Q: What does optB88-vdW give for P2Se3 (space group P-3m1)?
A: The calculated smallest direct gap is 0.427 eV.

Task: estimate the PBEsol result for TiCu2Al3 (space group Pm).
Answer: calculated band gap 0.00 eV

Task: estimate the AM05 result for monoclinic AlB3P4 (space group Cm, monoclinic) (+0.8% biaxial strain in the (010) plane).
Answer: volume 13.9 Å³/atom

Task: estimate the MN12-L result for half-Heusler IrSbZr.
Answer: calculated band gap 1.75 eV
In the lab, IrSbZr (F-43m) shows an optical gap of 1.9 eV (diffuse reflectance).

Task: estimate the r2SCAN result for trigonal CaLa2Te3 (space group P-3m1, trigonal).
Answer: lowest optical phonon at the zone centre (negative if imaginary) 71.58 cm⁻¹

Task: estimate the HSE06 result for monoclinic Pb6SSe5 (space group C2/m, monoclinic) (-1% biaxial strain in the (100) plane).
Answer: lattice constant a 7.576 Å, lattice constant b 12.89 Å, lattice constant c 7.444 Å, density 8.073 g/cm³, mean distance to the nearest neighbour 3.028 Å and shortest distance from Se to its first shell of neighbours 3.053 Å

Q: What does PBEsol give for tetragonal Pt5Zn (space group P4/mmm, tetragonal)?
A: The resistivity at 300 K is 15.6 μΩ cm.

Q: What does PBEsol give for hexagonal C2Hf4InLi (space group P-6m2, hexagonal)?
A: The volume is 17.5 Å³/atom.

Task: estimate the r2SCAN result for monoclinic AlGaNSb (space group Cc, monoclinic).
Answer: density 5.370 g/cm³, mean distance to the nearest neighbour 2.134 Å, lattice constant a 7.508 Å, lattice constant b 7.498 Å, lattice constant c 6.283 Å and β of the conventional cell 125.6 °

Task: estimate the MACE-MPA-0 (machine-learned potential) result for Ti3Pb (space group Cmcm).
Answer: volume 18.6 Å³/atom

Q: What does HSE06 give for tetragonal aluminum orthoarsenate (space group I-4, tetragonal)?
A: The lattice constant a is 5.161 Å, the lattice constant c is 7.604 Å, the density is 2.720 g/cm³ and the longest distance from O to its first shell of neighbours is 1.745 Å.
Measurements on AlAsO4 (P3121) find a density of 3.25 g/cm³.

Q: What does HSE06 give for CdSe (space group Fm-3m) (+1% biaxial strain in the (001) plane) (remark: doubtful)?
A: The calculated smallest direct gap is 1.881 eV.
In the lab, unstrained CdSe (α, P63mc) shows a band gap of 1.74 eV (298 K).

Task: estimate the SevenNet-0 (machine-learned potential) result for trigonal In2SSiTe2 (space group P3m1, trigonal).
Answer: lowest optical phonon at the zone centre (negative if imaginary) -26.85 cm⁻¹

Q: What does r2SCAN give for tetragonal Ba3S6Ti2 (space group I4/mmm, tetragonal) (+1% biaxial strain in the (001) plane, other dimensions held)?
A: The density of states within about 0.4 eV of the Fermi level is 0.551 states/eV per atom, the spin polarisation near the Fermi level is 72.95 % and the largest spin moment on one atom is 0.655 μB.

Q: What does MACE-MPA-0 (machine-learned potential) give for wurtzite-stannite Cu2MgSe4Si (+1.2% uniaxial strain along [010])?
A: The energy relative to the unstrained cell is 0.522 meV/atom and the uniaxial stress, positive in tension is 0.623 GPa.

Task: estimate the HISS result for cubic HfIrMgRh (space group F-43m, cubic) (remark: without LO-TO splitting).
Answer: highest zone-center phonon 314 cm-1

Q: What does rMS-RPBEl give for orthorhombic Mo2NZr (space group Cmmm, orthorhombic)?
A: The formation energy is -0.33 eV/atom.

Q: What does HSE06 give for Fe2PtPd (space group P4/mmm) (+2.4% biaxial strain in the (001) plane)?
A: The calculated band gap is 0.00 eV.

Q: What does PET-OMat-S (machine-learned potential) give for Zr4Fe2Ni2Bi3Sb (space group C2)?
A: The volume is 20.0 Å³/atom.

Task: estimate the r2SCAN result for cubic MgO4Sc2 (space group Fd-3m, cubic) (remark: without LO-TO splitting).
Answer: highest zone-center phonon 629 cm-1

Task: estimate the HSE06 result for rhombohedral BiF6Ga (space group R-3, rhombohedral) (+1% biaxial strain in the (11-20) plane).
Answer: calculated smallest direct gap 6.692 eV, energy relative to the unstrained cell 0.424 meV/atom and mean in-plane stress, positive in tension 0.439 GPa

Q: What does r2SCAN give for tetragonal InV2 (space group I4/mmm, tetragonal) (-3% biaxial strain in the (001) plane)?
A: The lowest optical phonon at the zone centre (negative if imaginary) is 166.8 cm⁻¹.

Task: estimate the HSE12s result for Cu3Au-type MnNi3 (-1% uniaxial strain along [110]) (remark: doubtful).
Answer: volume 13.4 Å³/atom
When unstrained MnNi3 (Pm-3m) is measured, the volume is 11.60 Å³/atom (diffraction).

Q: What does PBEsol give for CdSnAsSb (space group R3m) (+1.5% uniaxial strain along [0001])?
A: The density of states within about 0.2 eV of the Fermi level is 0.089 states/eV per atom, the energy relative to the unstrained cell is 1.388 meV/atom and the uniaxial stress, positive in tension is 0.945 GPa.

Task: estimate the MACE-MPA-0 (machine-learned potential) result for PtPdSi4 (space group P4/mmm) (at 15 GPa) (remark: doubtful: it relaxed to a cell whose proportions differ from the given one's by over 8%; without LO-TO splitting).
Answer: highest zone-center phonon 343 cm-1

Q: What does LDA give for ZnBiTe (space group Pmn21)?
A: The volume is 25.9 Å³/atom.

Q: What does M06-HF give for tetragonal As2KMg2Rb (space group P4mm, tetragonal)?
A: The calculated smallest direct gap is 5.656 eV.

Task: estimate the PBEsol result for orthorhombic BaGe6Pt2Sr (space group Amm2, orthorhombic).
Answer: formation energy -0.69 eV/atom

Task: estimate the DD-r²SCANH result for triclinic ClF3Pt2Te2 (space group P1, triclinic).
Answer: calculated band gap 2.38 eV

Task: estimate the r2SCAN result for Zn6S5Se (space group R3m).
Answer: lowest optical phonon at the zone centre (negative if imaginary) 39.61 cm⁻¹, mean lattice thermal conductivity at 300 K 18.80 W/(m K), lattice thermal conductivity across the c axis at 300 K 20.56 W/(m K), lattice thermal conductivity along the c axis at 300 K 15.27 W/(m K) and mean lattice thermal conductivity at 300 K with a single isotope of each element 19.80 W/(m K)

Q: What does r2SCAN give for tetragonal IrRh2V (space group P4/mmm, tetragonal)?
A: The calculated band gap is 0.00 eV.

Task: estimate the sX-LDA result for alpha-O (space group C2/m) (at 3 GPa).
Answer: calculated band gap 5.67 eV